First-principles data

orthorhombic SrCoAl2 (space group Cmcm, #63) by PBEsol => calculated band gap 0.0 eV
wurtzite-derived Zn2PN3, [100] axis strained uniaxially by +2.4% by DD-r2SCANH => calculated band gap 4.6 eV [measured: unstrained Zn2PN3 (Cmc21): band gap 3.8 eV (powder, 295 K, diffuse reflectance)]
rhombohedral ReB3 (space group R-3m, #166), under biaxial strain of -3% in the (0001) plane by LDA => calculated band gap 0.0 eV
Mg5SnS4Te2 (space group P3m1), on the lattice of Mg5ZnS4Te2 by HSE06 => calculated band gap 1.7 eV
tetragonal Co2Pd2Fe (space group I4mm, #107) by HSE06 => calculated band gap 0.0 eV
trigonal V4Se7S (space group P3m1, #156), ferromagnetic configuration by rSCAN => calculated band gap 0.0 eV
cubic Zr3Ni (space group Pm-3n, #223) by HSE06 => calculated band gap 0.0 eV
Y5CoHg4 (space group P4/mmm) by HSE03 => calculated band gap 0.0 eV
rhombohedral Ga4BP5 (space group R3m, #160) by LDA => calculated band gap 0.7 eV
monoclinic FePd2Ni (space group P2/m, #10), pressure: 8 GPa by LDA => calculated band gap 0.0 eV
Zr3Ir2RhIn3 (space group P-62m), on the lattice of Zr3Ir2RhAl3 by r2SCAN+SOC => calculated band gap 0.0 eV
Ca2Cu2AsSb (space group Pmma) by r²SCAN => calculated band gap 0.0 eV
trigonal W3VS7Te (space group P3m1, #156), ferromagnetic configuration by TM => calculated band gap 0.0 eV
tetragonal BaMg2Au2 (space group I4/mmm, #139), [001] axis strained uniaxially by +1.5% by r²SCAN => calculated band gap 0.0 eV
trigonal Ti2S3Te (space group P3m1, #156), pressure: 4 GPa by TM => calculated band gap 0.0 eV
trigonal SrRu2O6 (space group P-31m, #162), under biaxial strain of +0.75% in the (11-20) plane by PBEsol => calculated band gap 0.0 eV [measured: unstrained SrRu2O6 (P-31m): band gap 0.4 eV (single crystal, 10 K, Ru L3 RIXS)]
cubic USn (space group Pm-3m, #221) by PBEsol+SOC => calculated band gap 0.0 eV
monoclinic C (space group C2/m, #12), [100] axis strained uniaxially by -1% by vdW-DF2 => calculated band gap 3.7 eV [measured: unstrained C (diamond, Fd-3m): band gap 5.6 eV (0 K)]
tetragonal Ti2Nb2MoNi (space group P4mm, #99), under biaxial strain of -3% in the (110) plane by EV93 => calculated band gap 0.0 eV
orthorhombic La2Te3 (space group Fddd, #70) by HSE06 => calculated band gap 1.6 eV [measured: La2Te3 (I-43d): band gap 1.4 eV]
trigonal RbInBiH (space group P3m1, #156), lattice fixed to that of RbGaBiH by HSE06 => calculated band gap 0.9 eV
tetragonal pentaerythritol (C5H12O4) by r2SCAN+rVV10 => calculated band gap 5.6 eV
tetragonal Sr4ZnCdSn4O2S12 (space group P-4, #81) by HSE06 => calculated band gap 3.2 eV
rhombohedral InGe3O6H3 (space group R3m, #160) by vdW-DF-cx => calculated band gap 2.3 eV